DFT results

Task: estimate the r2SCAN+D3(BJ)-ATM result for Mg2Zn2SSe3 [P3m1] (+1% uniaxial strain along [11-20]).
Answer: V/N 23.4 A^3/atom

Q: What does DFT-PBEsol give for VPt2Ag intermetallic [P4/mmm, tetragonal]?
A: The lowest ω_opt(Γ) (< 0 if imaginary) is 85.64 cm^-1.

Task: estimate the DFT-PBEsol result for Ti4C5 (titanium carbide) [I4/m, tetragonal] (cell parameters taken from Ti4O5).
Answer: D(E) averaged from about 0.2 eV below to about 0.2 eV above E_F 0.374 states/eV per atom

Q: What does DFT-PBEsol give for SbGaSO6 [P312, trigonal]?
A: The average high-frequency dielectric constant is 5.899 and the mean long-wavelength refractive index is 2.429.

Q: What does MEAM (force field) give for B2 TiCo (under biaxial strain of +2% in the (110) plane)?
A: The lowest ω_opt(Γ) (< 0 if imaginary) is 286.1 cm^-1.

Task: estimate the BEEF-vdW result for SrAu2CuGe [Imm2].
Answer: D(E) averaged from about 0.2 eV below to about 0.2 eV above E_F 0.414 states/eV per atom

Q: What does WC give for LaPdIn2Si (lanthanum palladium indium silicide) [Imm2, orthorhombic]?
A: The D(E) averaged from about 0.2 eV below to about 0.2 eV above E_F is 0.271 states/eV per atom.

Q: What does DFT-HSE06 give for CaZnGa intermetallic [P6_3/mmc, hexagonal]?
A: The theoretical electronic band gap is 0.00 eV.

Q: What does HISS give for h-BN [P6_3/mmc, hexagonal]?
A: The theoretical minimum direct band gap is 6.745 eV.
Experimentally, BN (hexagonal layered, P63/mmc) has a smallest direct gap of 6.36 eV (film, 300 K, photocurrent excitation spectroscopy).

Q: What does PBEsol+DMFT give for HfZrRh2P2 [R3m]?
A: The largest long-lived d-shell local moment in the paramagnetic state is 0.039 μ_B and the maximum equal-time d-shell moment is 1.194 μ_B.

Q: What does r2SCAN+D3(BJ)-ATM give for TiBrCl2 [P1]?
A: The largest on-site spin moment is 0.854 μ_B.

Q: What does rVV10+SOC give for MgTlBiCl6 (magnesium thallium bismuth chloride) [P312, trigonal] (remark: doubtful: it relaxed to a cell whose proportions differ from the given one's by over 8%)?
A: The V/N is 30.2 A^3/atom.

Task: estimate the DFT (LDA) result for FeGa2Si [P63/mmc] (remark: doubtful: it includes the strain energy of another functional's geometry).
Answer: E_form -0.19 eV per atom

Task: estimate the DFT-HSE06 result for Mg2SnSiN4 [I-42m] (-3% uniaxial strain along [100]).
Answer: theoretical electronic band gap 2.73 eV

Task: estimate the SOGGA11 result for Cd3HgSTe3 [P3m1, trigonal] (-0.5% [11-20] uniaxial strain).
Answer: strain-induced change in total energy 0.166 meV atom⁻¹ and uniaxial stress (+ tensile, − compressive) -0.177 GPa

Task: estimate the HISS result for hexagonal Ge2Bi2Te5 [P-3m1].
Answer: theoretical electronic band gap 1.10 eV

Q: What does SCAN+rVV10 give for CsGeAs [P3m1]?
A: The V/N is 30.8 A^3/atom.

Task: estimate the WC result for Y4In2O9 (yttrium indium oxide) [Cm, monoclinic] (remark: doubtful: it includes the strain energy of another functional's geometry).
Answer: E_form -3.07 eV per atom

Task: estimate the vdW-DF2 result for LiIrSSe [R3m, rhombohedral] (remark: without LO-TO splitting).
Answer: highest optical phonon frequency at Γ 553 cm^-1

Q: What does r2SCAN+rVV10+SOC give for KHF2 [R-3m, rhombohedral]?
A: The E_form is -2.43 eV per atom.
When KHF2 (I4/mcm) is measured, the formation enthalpy is -927.8 kJ/mol, or -2.404 eV/atom (298.15 K, evaluated thermochemical table).

Task: estimate the DFT-HSE06 result for LaAlSeS [Pm, monoclinic] (under biaxial strain of -1.6% in the (001) plane).
Answer: theoretical electronic band gap 0.61 eV

Task: estimate the HISS result for MoWO4 (molybdenum tungsten oxide) [P4/mmm, tetragonal].
Answer: highest zone-center phonon frequency of the computed cell 755.4 cm^-1 and largest on-site spin moment 1.498 μ_B

Task: estimate the DFT-HSE06 result for Al5P4Sb [I-4, tetragonal].
Answer: theoretical electronic band gap 2.05 eV

Q: What does DFT-PBEsol give for Sr2NiZnN (strontium nickel zinc nitride) [P4/mmm, tetragonal]?
A: The D(E) averaged from about 0.4 eV below to about 0.4 eV above E_F is 0.684 states/eV per atom.